Calculated properties

## trigonal Zr2S3Te in #156, in the unit cell of Sn2S3Te
r2SCAN+rVV10 results
density of electronic states g(E) within roughly 0.2 eV on either side of the Fermi level: 0.215 states/eV per atom

## Heusler InPd2Mn, biaxially strained by -1.5% in the (001) plane
r2SCAN+SOC results
density of electronic states g(E) within roughly 0.2 eV on either side of the Fermi level: 0.424 states/eV per atom
maximum local spin moment: 4.181 Bohr magnetons
largest orbital moment magnitude on any atom: 0.009 Bohr magnetons
measured: unstrained InPd2Mn (Fm-3m): ordered moment = 4.3 μB (powder, for Mn, neutron diffraction)

## tetragonal In5PdZr in #123
r²SCAN results
density of electronic states g(E) within roughly 0.2 eV on either side of the Fermi level: 0.405 states/eV per atom

## orthorhombic PbNb5 in #65
WC results
density of electronic states g(E) within roughly 0.2 eV on either side of the Fermi level: 0.874 states/eV per atom

## trigonal Y3TeS2 in #164
r2SCAN+SOC results
density of electronic states g(E) within roughly 0.2 eV on either side of the Fermi level: 0.512 states/eV per atom

## rhombohedral GaIr3YGd in #160, at 4 gigapascals
PBEsol+U results
density of electronic states g(E) within roughly 0.2 eV on either side of the Fermi level: 0.545 states/eV per atom
electron spin polarization in an energy window around E_F: 2.68 %
maximum local spin moment: 6.918 Bohr magnetons

## Au2GeSTe2 in P3m1
GGA-PBEsol results
density of electronic states g(E) within roughly 0.2 eV on either side of the Fermi level: 0.462 states/eV per atom

## Ni7Au in Fm-3m
optB88-vdW results
density of electronic states g(E) within roughly 0.2 eV on either side of the Fermi level: 1.731 states/eV per atom
electron spin polarization in an energy window around E_F: -80.16 %
maximum local spin moment: 0.661 Bohr magnetons

## CaAuAs in P-62m
r²SCAN results
density of electronic states g(E) within roughly 0.2 eV on either side of the Fermi level: 0.053 states/eV per atom

## orthorhombic CoMo2Ti in #44
HSEsol results
density of electronic states g(E) within roughly 0.2 eV on either side of the Fermi level: 0.460 states/eV per atom
electron spin polarization in an energy window around E_F: 2.83 %
maximum local spin moment: 1.918 Bohr magnetons

## orthorhombic Ga2NSb in #26, at 2 gigapascals
DFT-LDA results
density of electronic states g(E) within roughly 0.2 eV on either side of the Fermi level: 0.207 states/eV per atom

## orthorhombic Zr3Sc in #25, in the unit cell of YZr3
GGA-PBEsol results
remark: doubtful: the average over energy may be far from the value at the Fermi level itself, and can even change the other way
density of electronic states g(E) within roughly 0.2 eV on either side of the Fermi level: 1.007 states/eV per atom
mean magnitude of the group velocity on the Fermi surface: 2.349 10⁵ m/s